Simulation summary

TaScBa2O6 [#38]
functional: r2SCAN
calculated band gap: 1.91 eV
expt.: TaScBa2O6 (Fm-3m): band gap 4.66 eV (powder, diffuse reflectance)

ordered InGa0.5Al0.5O3 [#8], -3% uniaxial strain along [010]
functional: LDA
calculated band gap: 1.42 eV

RuLiN [#186], +0.8% biaxial strain in the (0001) plane
functional: PBE0
calculated band gap: 1.32 eV

ScSbSeTe2 [#11], -4.5% biaxial strain in the (001) plane
functional: PBE
calculated band gap: 0.60 eV

2H-WSe2, -1.5% biaxial strain in the (0001) plane
functional: GW (G₀W₀@PBE)
calculated band gap: 1.26 eV
expt.: unstrained WSe2 (P63/mmc): band gap 1.16 eV (single crystal, indirect, photocurrent spectroscopy)

trigonal Se [#154]
functional: HSE06
calculated band gap: 1.11 eV
expt.: band gap 1.74 eV

SnSiGe2 [C2/m], +2% biaxial strain in the (001) plane, other dimensions held
functional: PW91
calculated band gap: 0.00 eV

Hf2CO2 [#119], at 3 GPa
functional: LAK
calculated band gap: 1.20 eV

BN [#42]
functional: rev-vdW-DF2
calculated band gap: 3.35 eV
expt.: BN (hexagonal (α-BN), P63/mmc): band gap 6.0 eV (approximate)

Ga2CrMn [#225], +2.25% shear strain between [110] and [001]
functional: PBE
calculated band gap: 0.00 eV

paraelectric NbLiO3, +0.5% biaxial strain in the (0001) plane
functional: HSE06@PBE
calculated band gap: 4.43 eV
expt.: unstrained NbLiO3 (R3c): optical gap 3.8 eV (optical absorption)

hexagonal ZnSe, +3% biaxial strain in the (0001) plane
functional: PBE
calculated band gap: 1.00 eV
expt.: unstrained ZnSe (wurtzite, P63mc): band gap 2.8 eV

ordered Na0.5Li0.5Se [#194]
functional: PBEsol
calculated band gap: 0.31 eV

WTi3O8 [C2/m]
functional: HSE06
calculated band gap: 0.00 eV

HfCaRb2Se4 [#12], +3.6% uniaxial strain along [100], other dimensions held
functional: HSE06@PBE
calculated band gap: 1.92 eV

ordered WSe0.5Te1.5 [#156], +1.2% uniaxial strain along [11-20]
functional: PBE
calculated band gap: 0.70 eV

ScY2LaO6 [#146]
functional: HSE06
calculated band gap: 5.89 eV

SnCdCa [#189]
functional: WC
calculated band gap: 0.00 eV

SnSi2O6 [C2], on the lattice of Si2GeO6
functional: PBE
calculated band gap: 3.42 eV

B2NP [P-6m2]
functional: GW (G₀W₀@PBE)
calculated band gap: 0.76 eV

WPb2O5 [#12]
functional: HSE06@PBE
calculated band gap: 4.03 eV
expt.: optical gap 3.9 eV (at an unstated temperature, by ultraviolet and visible reflectance, on a powder)

ordered Sc2Hf0.5Zr0.5SiO7 [#8]
functional: LDA
calculated band gap: 4.63 eV

ordered Ba0.5Sr0.5HfO3 [#44]
functional: MS2
calculated band gap: 4.08 eV

ZnInAlO4 [Imma], -4.5% uniaxial strain along [010], other dimensions held
functional: HSE03
calculated band gap: 3.93 eV